## HfSSe in #156, -3% uniaxial strain along [0001]
PBE+D3(BJ) results
remark: without LO-TO splitting
highest zone-center phonon: 305 cm⁻¹

## SiC in P-6m2
DFT (PBEsol) results
density of states within about 0.2 eV of the Fermi level: 0.289 states/eV per atom
mean Fermi velocity: 10.75 10⁵ m/s
energy relative to the R3m structure: 1236 meV/atom

## titanium(IV) oxide in #154
DFT (PBE) results
volume: 20.2 Å³ per atom
expt.: TiO2 (P42/mnm): volume 10.38 Å³/atom (diffraction)

## antiperovskite Ni2Fe2N in #123
DFT-LDA results
remark: doubtful: it includes the strain energy of another functional's geometry
formation energy: -0.16 eV per atom

## HfTaN in #31, Pmn21 order with 42% unlike pairs
DFT (r2SCAN) results
density: 14.61 g/cm³
mean distance to the nearest neighbour: 2.174 Å
lattice constant a: 3.073 Å
lattice constant b: 9.951 Å
lattice constant c: 5.552 Å

## HfWRu2 in #47
DFT (PBE) results
volume: 16.1 Å³ per atom

## Cd2SSe in #156, +1% uniaxial strain along [11-20]
DFT (PBEsol) results
hole mass (harmonic mean over directions): 0.229 m_e
energy relative to the unstrained cell: 0.337 meV/atom
uniaxial stress, positive in tension: 0.459 GPa

## Ba2TiSnO6 in #225, +1.6% biaxial strain in the (001) plane, other dimensions held
DFT (PBEsol) results
energy relative to the unstrained cell: 7.378 meV/atom
mean in-plane stress, positive in tension: 5.735 GPa